DFT results

PBEsol run on A15 Mo3Si (Pm-3n) finished: crystal density = 9.13 g cm⁻³, energy relative to competing phases = -65 meV per atom, electronic density of states at the Fermi level N(EF) = 0.45 per eV per atom [experiment: density = 8.9 g/cm³ (A15)]
r2SCAN+rVV10 run on Sc2SbI2 (R-3m) finished: net magnetic moment μ = 0.00 μB per atom
HSE06 run on delafossite AgFeO2 (R-3m) finished: maximum local magnetic moment = 4.06 μ_B, μ_0M_s = 1.17 T
r2SCANh run on La11In8Ga12HfO48 (F222) finished: net magnetic moment μ = 0.00 μB per atom
r²SCAN run on SrRhSi2 (Cmcm), (001) surface finished: surface energy = 1.07 J m⁻²
r2SCAN+rVV10 run on intermetallic Y3Pd3InAl2 (Amm2) finished: net magnetic moment μ = 0.00 μB per atom
r2SCAN+rVV10 run on Sr5Ta4O15 (P-3m1) finished: shear modulus G = 68 GPa, tensile modulus = 177 GPa
PBEsol run on intermetallic SrGaSn(10-12) (P63/mmc) finished: surface energy = 0.83 J m⁻²
r2SCAN+rVV10 run on intermetallic BaPt (P63/mmc) finished: heat of formation = -0.85 eV atom⁻¹
r2SCAN+rVV10, against HSE06's band edges run on gallium aluminum antimonide GaAl3Sb4 (P-43m), cadmium-on-aluminum substitution finished: acceptor ionization energy = 0.10 eV, deepest defect energy level (above the VBM or below the CBM, whichever is closer) = 0.10 eV
r²SCAN run on Pd7InGe2 (I4/mmm), (101) surface finished: surface energy = 1.33 J m⁻²
r2SCAN+rVV10 run on HgCd4Se4S (Imm2) finished: hydrogenic donor ionization energy ED = 7.7 meV, donor Bohr radius = 79.3 Å, static permittivity εs in the screened Coulomb potential of a point charge = 11.9
r²SCAN run on intermetallic FePd7(114) (I4/mmm) finished: meta-GGA (r2SCAN) adsorption energy for *H = -0.62 eV, r²SCAN adsorption energy of CO = -2.049 eV, E_ads(H) − E_ads(CO) (r²SCAN) = 1.43 eV
r²SCAN run on scandium ruthenium phosphide ScRuP (P-62m), face: (0 0 1), rich: Ru finished: surface energy of the most stable (001) termination in the Ru-rich limit = 1.97 J m⁻²
r²SCAN run on Mg2GaSbO6 (R3) finished: heat of formation = -2.29 eV atom⁻¹
HSE06 run on calcium bismuth tantalum oxide CaBiTaO5 (P1) finished: heat of formation = -2.49 eV atom⁻¹
r²SCAN run on ZrMo2O8 (Pmn21) finished: depth of the in-gap state of the self-trapped hole = 2.79 eV, hole self-trapping energy = 0.96 eV, STH level depth on oxygen = 2.79 eV
r2SCAN+rVV10 run on half-Heusler CePdBi(110) finished: surface energy = 1.18 J m⁻²
r²SCAN run on bismuth scandium indium selenide BiSc7In8Se16 (C2/m), (001) surface plane finished: surface energy = 0.10 J m⁻²
r²SCAN run on palladium telluride Pd3Te (I-4), (110) surface plane finished: surface energy = 0.64 J m⁻²
r2SCAN+rVV10 run on Fe(SCN)2 (C2/m) finished: volume per atom = 16.4 Å3/atom [experiment: volume = 16.92 Å³/atom (10 K, diffraction)]
PET-MAD, on structures that it relaxed and DFT didn't run on intermetallic RuAl2(001) (I4/mmm) (remark: on (001), with the saddle 0.53 eV below the gas) finished: Ea(CO(g) dissociative adsorption, MLIP//MLIP) = 0.00 eV
r2SCAN+rVV10 run on intermetallic Hf6Pd7Al16(100) (Fm-3m) finished: work function = 4.47 eV
r²SCAN run on CaSiTeO6(0001) (P312) finished: ionization energy = 4.79 eV
vdW-DF-cx run on ilmenite-type TlSbO3 (R-3) finished: net magnetic moment μ = 0.00 μB per atom
r2SCAN+rVV10 run on In3AsSe3 (Cm), neutral missing selenium atom finished: total magnetic moment change ΔM upon vacancy formation = 0.00 μ_B
r2SCAN+rVV10 run on K2Pb2Te3 (I213) finished: net magnetic moment μ = 0.00 μB per atom
r2SCANh run on Bi2NiO6 (P42/mnm) (remark: the magnetic order is undecided) finished: maximum local magnetic moment = 1.68 μ_B, μ_0M_s = 0.00 T
r²SCAN run on copper mercury aluminum sulfide CuHg2AlS4 (I-4), neutral missing sulfur atom, in the sulfur-rich limit finished: formation energy = 2.08 eV
r²SCAN run on intermetallic FeCo2Al4 (I4/mmm) finished: shear modulus G = 102 GPa, tensile modulus = 244 GPa
HSE06 (on a learned potential's structures, which DFT didn't relax again where its forces were small, with any size correction from that potential's own relaxations, and in HSE06's lattice) run on Ba3Ti2O7 (I4/mmm), ion: O, by: vacancy, directions: 3 (remark: here with no correction for the supercell's size) finished: HSE06 migration energy for three-dimensional vacancy-mediated O diffusion = 2.36 eV
DD-r2SCANH with spin-orbit coupling run on Rb4SCl2 (I41/amd) finished: theoretical band gap = 4.73 eV